orthorhombic dicalcium germanide
functional: HSE
computed least direct gap: 0.74 eV

bismuth titanium niobium oxide (BiTiNbO6) (Pna2_1, #33)
functional: HSE
computed least direct gap: 3.74 eV
computed band gap with spin-orbit coupling: 3.62 eV
density: 6.69 g/cm³
energy above competing phases: 24 meV/atom

calcium lead selenide (CaPb3Se4) (Cmmm, #65)
functional: HSEsol
computed least direct gap: 0.85 eV
computed band gap with spin-orbit coupling: 0.10 eV
density: 7.31 g/cm³
energy above competing phases: 15 meV/atom

orthorhombic barium metaniobate (C222_1, #20)
functional: HSE
computed least direct gap: 4.50 eV
computed band gap with spin-orbit coupling: 4.44 eV
measured: band gap 3.84 eV (powder, diffuse reflectance), band gap 3.77 eV (powder, diffuse reflectance)

zinc tin sulfide (Zn2SnS4) (I-42m, #121)
functional: r²SCANh
computed least direct gap: 2.86 eV
computed band gap with spin-orbit coupling: 2.85 eV
density: 3.98 g/cm³
energy above competing phases: 39 meV/atom

scandium molybdenum oxide (Sc2MoO6) (P4_2/mnm, #136)
functional: r²SCANh
computed least direct gap: 2.93 eV
computed band gap with spin-orbit coupling: 2.91 eV
density: 4.49 g/cm³
energy above competing phases: 56 meV/atom

scandium titanium oxide (Sc2Ti2O7) (C2/m, #12)
functional: r²SCANh
computed least direct gap: 5.31 eV
density: 3.46 g/cm³
energy above competing phases: 10 meV/atom

thulium actinium oxide (TmAcO3) (Pnma, #62)
functional: r²SCAN
remark: 4f levels left out
computed least direct gap: 5.19 eV